r2SCAN predicts that Ga4Br7 in R-3m (+0.75% biaxial strain in the (0001) plane) has a hole mass (harmonic mean over directions) of 2.687 m_e, an energy relative to the unstrained cell of 0.198 meV/atom and a mean in-plane stress, positive in tension of 0.246 GPa.

PBE+D3(BJ) predicts that trigonal ordered Mg₀.₂₅Zn₀.₇₅O in P3m1 has a hole mass (harmonic mean over directions) of 0.680 m_e.

PBE+D3 gives rhombohedral HgSeTeZn in R3m a theoretical band gap of 0.00 eV.

PBE+D3(BJ) gives trigonal ordered MoSe₁.₅Te₀.₅ in P3m1 (uniaxial [112̄0] strain of -1.2%) a mean transverse strain of 0.222 %.

HSE06 predicts that beta-NaS has a theoretical smallest direct gap of 2.367 eV.

vdW-DF-cx gives tetragonal Co₂CuFe₂Ni₇ in P4̄m2 a formation energy of -0.02 eV per atom.

PBE predicts that orthorhombic HfSi in Cmmm (in the TiSi lattice) has a density of states within about 0.2 eV of the Fermi level of 0.322 states/eV per atom.

HSE06 gives an ultrathin sheet of SeSn (in the PbSe lattice) an ionization energy of 4.81 eV.

PBEsol+D3(BJ) gives rhombohedral Mg₂O₆SiSn in R3 a formation energy of -2.55 eV per atom.

PET-MAD-S 1.6 (machine-learned potential) predicts that monoclinic AgAlSe₂ in Pm has a volume of 22.7 Å³ per atom. In experiments on AgAlSe2 (I-42d), the volume is 23.83 Å³/atom (diffraction).

r2SCAN predicts that tetragonal O₆TeW in P4/mmm (pressure: 5 GPa) has a lattice constant a of 3.752 Å, a lattice constant c of 7.489 Å, a density of 6.416 g/cm³, a mean distance to the nearest neighbour of 1.873 Å, a shortest distance from O to its first shell of neighbours of 1.867 Å and a longest distance from O to its first shell of neighbours of 1.877 Å.

LDA gives 2H-Te₂W a volume of 23.9 Å³ per atom.

LDA (VWN) predicts that an ultrathin sheet of OSn (ε = +3% along the shortest lattice translation, zero transverse strain) has an electron effective mass of 0.44 electron masses.

LDA predicts that 2H-Se₂W ((0001) plane strained biaxially by -3.6%) has a lowest optical phonon at the zone centre (negative if imaginary) of 27.07 cm⁻¹.

PBE gives wurtzite GaN in P63mc (at 3 GPa) a change in volume of -1.681 %.

PBE0@PBE gives trigonal CSi in P3m1 ((0001) plane strained biaxially by +0.75%) a theoretical smallest direct gap of 4.551 eV. Experiment gives unstrained CSi (3C, F-43m) a smallest direct gap of 6.0 eV (298 K).

PBEsol gives rhombohedral CNNbZr in R3m a volume of 11.5 Å³ per atom.

TPSS predicts that Mo3SiC4 in P-43m has a density of states within about 0.2 eV of the Fermi level of 0.682 states/eV per atom.

HSE06@PBE predicts that monoclinic Ge₇Si₅ in Cm has a theoretical band gap of 0.77 eV.

PET-OMAD-S (machine-learned potential) predicts that half-Heusler AuMgSn (uniaxial [110] strain of +2.4%) has a volume of 22.2 Å³ per atom. Experimentally, unstrained AuMgSn (F-43m) has a volume of 21.95 Å³/atom (diffraction).

PBEsol gives Zn3S2Se in P3m1 (+2% biaxial strain in the (0001) plane, other dimensions held) a mean distance to the nearest neighbour of 2.366 Å, a shortest distance from S to its first shell of neighbours of 2.333 Å and a longest distance from S to its first shell of neighbours of 2.380 Å.

PET-MAD-S 1.6+D3(BJ) (machine-learned potential) gives Mg6ZnO7 in R-3m (+1.2% biaxial strain in the (0001) plane) a volume of 9.4 Å³ per atom.

PBEsol predicts that cubic AsBr₆Cs₂Rb in Fm3̄m ((001) plane strained biaxially by +0.5%) has an electron effective mass of 0.46 electron masses.

r2SCAN predicts that trigonal GaO₃Sc in P3m1 (in the AlScO₃ lattice) has a theoretical band gap of 2.60 eV.